Computed values

At the SevenNet-l3i5 (machine-learned potential) level, niobium molybdenum vanadium oxide (NbMoV2O8) in Pmmm (+0.8% biaxial strain in the (001) plane) shows a volume of 11.7 Å3/atom.

At the r²SCAN level, Cs2PtI6 in Fm-3m (on the lattice of Rb2PtI6) shows an average electron effective mass of 0.36 m_e.

According to GGA-PBE, a 2D sheet of niobium selenide (NbSe2) has a lowest q = 0 optical phonon frequency ν_opt (minus sign if imaginary) of 123.1 cm⁻¹.

According to LDA, AlB2N3 in Amm2 has a volume of 9.5 Å3/atom.

At the GGA-PBE level, indium gallium oxide (InGaO3) in Cm (+2% uniaxial strain along [010], other dimensions held) (remark: doubtful: it includes the strain energy of another functional's geometry) shows an energy difference ΔE with respect to the unstrained lattice of -8.291 meV/atom.

At the r²SCAN level, lanthanum yttrium aluminum oxide (La2YAlO6) in P3m1 shows an E_f of -3.33 eV per atom.

According to SevenNet-0 (machine-learned potential), AgCuS in P4/nmm (remark: doubtful: it relaxed to a cell whose proportions differ from the given one's by over 8%) has a volume of 16.4 Å3/atom. Experimentally, AgCuS (Pmc21) has a volume of 17.58 Å³/atom (13 K, diffraction).

At the rigid-ion Morse (force field) level, strontium titanium oxide (Sr3TiO5) in I4/mcm shows a bulk modulus of 62 GPa.

At the GGA-PBEsol level, perovskite SnBaO3 shows an E_f of -2.31 eV per atom.

At the r²SCAN level, the Li-Ag compound Li2Ag in P6/mmm shows an E_f of -0.13 eV per atom.

According to vdW-DF, Li4NCl in P-6m2 (remark: doubtful: it includes the strain energy of another functional's geometry) has an E_f of -0.80 eV per atom.

At the GGA-PBEsol level, rock salt GeS in Fm-3m shows an E_f of -0.36 eV per atom. In experiments on GeS (Pnma), the formation enthalpy is -69 kJ/mol (298 K).

According to rSCAN, GeHfCSn in R3m (at 1 GPa) has a density of states within about 0.2 eV of the Fermi energy of 0.358 states/eV per atom and an avg. Fermi velocity vF of 7.700 10⁵ m/s.

According to LDA, AlGa2PAs2 in P3m1 (+1.5% biaxial strain in the (11-20) plane) has a mh* (harmonic average over directions) of 0.125 m_e, an energy difference ΔE with respect to the unstrained lattice of 5.016 meV/atom and a mean in-plane normal stress in the tension-positive convention of 2.456 GPa.

According to GGA-PBEsol, Zn5Mg3S4Se4 in Pm (+0.75% uniaxial strain along [010]) has an a of 9.429 Å, a cell length b of 3.983 Å, a c lattice constant of 9.429 Å, a mass density of 3.962 g/cc, a mean nearest-neighbor separation of 2.387 Å and a smallest first-neighbour distance of selenium of 2.425 Å.

According to PET-OMat-S (machine-learned potential), Hf2PbSiO8 in P3m1 (at 8 GPa) has a volume of 25.0 Å3/atom.

At the MACE-MPA-0 (machine-learned potential) level, lanthanum rhodium boride (LaRh3B2) in P6/mmm shows a volume of 13.9 Å3/atom. As measured, LaRh3B2 (P6/mmm) has a volume of 13.63 Å³/atom (diffraction).

At the GGA-PBEsol level, 51R-SiC in R3m (+1.5% biaxial strain in the (0001) plane) shows a volume of 10.6 Å3/atom. In the lab, unstrained SiC (51-layer polytype, R3m) shows a volume of 10.34 Å³/atom (diffraction).

At the GGA-PBE level, cesium hafnium fluoride (CsHfF3) in Pm-3m (remark: doubtful; without LO-TO splitting) shows a top zone-centre optical mode of 293 cm⁻¹.

According to GGA-PBEsol, a 2D sheet of SnSb2Te4 (+1% biaxial strain in its plane) has an energy difference ΔE with respect to the unstrained lattice of 1.158 meV/atom and an average in-plane stress (tensile positive) of 1.014 N/m.

At the PET-OMAD-S (machine-learned potential) level, titanium nickel germanide (TiNiGe) in Pnma (-1.2% biaxial strain in the (010) plane) shows an energy difference ΔE with respect to the unstrained lattice of 3.277 meV/atom and a mean in-plane normal stress in the tension-positive convention of -3.181 GPa.

According to PBE+D3, magnesium zinc oxide (Mg5ZnO6) in C2/m (-2.4% biaxial strain in the (001) plane) (remark: doubtful) has a mh* (harmonic average over directions) of 1.614 m_e.

At the PET-OMat-S (machine-learned potential) level, vanadium platinum silicide (V6PtSi) in Pm-3 shows a lowest q = 0 optical phonon frequency ν_opt (minus sign if imaginary) of 133.2 cm⁻¹.

According to optB88-vdW, niobium tungsten sulfide (NbWS4) in P-6m2 has an E_f of -1.14 eV per atom.